[PBEsol+D3] ordered Ba0.25Sr0.75Te in #221: formation enthalpy = -1.8 eV per atom
[PET-MAD-S 1.6 (machine-learned potential)] ScHfZr2N in #123: formation enthalpy = -0.7 eV per atom
[r²SCAN] MgCdZnSe3 in #160, same cell size and shape as MgCdZnS3: nearest-neighbor distance averaged over all atoms = 2.418 Å, mean Se-site bond distance (CN = 4) = 2.448 Å
[mBJ] NaCu3Se2 in #164: hole conductivity effective mass (directional harmonic mean) = 0.738 m_0
[r²SCAN] In2Al2AsN3 in P3m1: formation enthalpy = -0.5 eV per atom
[GGA-PBEsol] Zr2Co in I4/mcm: formation enthalpy = -0.3 eV per atom [experiment: formation enthalpy -79.19 kJ/mol (298 K, direct synthesis calorimetry)]
[r²SCAN] ordered In0.8Al0.2As in #160: formation enthalpy = -0.4 eV per atom
[r²SCAN] silicon dioxide in #33: G_Hill = 36.32 GPa, VRH-averaged elastic modulus E = 65.74 GPa, Poisson's ratio (Voigt–Reuss–Hill average) = -0.095, longitudinal wave velocity of the polycrystalline aggregate = 5.454 km s⁻¹, transverse elastic wave velocity in the polycrystal = 4.021 km s⁻¹ [experiment: SiO2 (amorphous): Young's modulus 73 GPa (bulk); SiO2 (amorphous, fused quartz): transverse speed of sound 3764 m/s; SiO2 (amorphous, glass): shear modulus 31 GPa; SiO2 (amorphous, vitreous): Poisson's ratio 0.17 (298 K); SiO2 (quartz, P3121): longitudinal speed of sound 5900 m/s]
[r²SCAN+SOC] IrCu2Al in #10: volume per atom = 13 Å³ per atom
[DFT-LDA] Mg2HgZnTe2Se2 in Pmm2: conduction-band effective mass = 0.10 m_0
[GGA-PBEsol] ScNaTe2 in #113: formation enthalpy = -1.0 eV per atom
[HSE] Re3Sn in Pm-3n: electronic density of states near the Fermi level (within about 0.2 eV) = 0.854 states/eV per atom
[DFT-LDA] CaCsSCl in #160: G_Hill = 16.83 GPa, VRH-averaged elastic modulus E = 43.94 GPa, stiffness matrix element C11 = 53.86 GPa, stiffness matrix element C12 = 27.19 GPa, stiffness matrix element C13 = 26.32 GPa
[r²SCAN] Li2ZnSc2Se4S in Cm: ρ_calc = 3.450 g/cm3, nearest-neighbor distance averaged over all atoms = 2.463 Å, unit cell dimension a = 21.40 Å, cell parameter along the b axis = 4.123 Å, unit cell dimension c = 5.864 Å, angle β between the conventional lattice vectors a and c = 105.8 °
[DFT-LDA] CrAl5 in #182: electronic density of states near the Fermi level (within about 0.4 eV) = 0.291 states/eV per atom
[GGA-PBEsol] BaSr3O4 in Cmmm: formation enthalpy = -2.7 eV per atom
[HSE] TiSn in #194: lowest ω_opt(Γ) (< 0 if imaginary) = 124.2 cm⁻¹
[DFT-LDA] SrIrRhO6 in P312 (remark: doubtful): volume per atom = 13 Å³ per atom
[sX-LDA] K2PdPt2Te4 in #69: theoretical VBM–CBM gap = 0.8 eV
[MACE-MPA-0 (machine-learned potential)] CaScCu2Ge2 in P-3m1: B0 = 67 GPa
[HSE] MoRu2Ag in #123: electronic density of states near the Fermi level (within about 0.2 eV) = 0.966 states/eV per atom, average Fermi velocity = 4.686 10⁵ m/s
[HLE17] Pb2AlTaO6 in #225: conduction-band effective mass = 0.74 m_0
[r²SCAN] AuAgSn in #216: electronic density of states near the Fermi level (within about 0.2 eV) = 0.361 states/eV per atom, average Fermi velocity = 11.44 10⁵ m/s, G_Hill = 6.77 GPa, VRH-averaged elastic modulus E = 19.77 GPa, stiffness matrix element C11 = 90.57 GPa, stiffness matrix element C12 = 81.98 GPa
[HSE12] AgTeO in #1, (001) plane strained biaxially by -1%: theoretical VBM–CBM gap = 1.5 eV
[revTPSS] NbTi2Ru3 in P4/mmm, on the lattice of ZrTi2Ru3: electronic density of states near the Fermi level (within about 0.2 eV) = 0.612 states/eV per atom
[GGA-PBEsol] AgYScAl in #216: theoretical VBM–CBM gap = 0.0 eV
[HSE06+D3] YHBr2 in #194: theoretical smallest valence-to-conduction band gap at the same k-point = 4.782 eV
[GGA-PBEsol] Ti2ZnGe in P4/mmm (remark: without LO-TO splitting): highest optical phonon frequency at Γ = 331 cm⁻¹
[GGA-PBEsol] HfSnO4 in #15: relative permittivity εr (electronic contribution, averaged over directions) = 5.034, long-wavelength index of refraction (isotropic average) = 2.244
[DFT-LDA] ZrCo2Sn in #139: net spin moment = 0.4 μ_B/atom [experiment: ZrCo2Sn (L2_1, Fm-3m): saturation moment per atom 0.378 μB]
[r²SCAN] CsK2I3 in #164, same cell size and shape as RbK2I3: lowest ω_opt(Γ) (< 0 if imaginary) = 43.28 cm⁻¹, relative permittivity εr (electronic contribution, averaged over directions) = 2.789, long-wavelength index of refraction (isotropic average) = 1.670, signed birefringence (nε − nω) = 0.008
[mTASK] KLiSn2Br6 in #146: hole conductivity effective mass (directional harmonic mean) = 0.712 m_0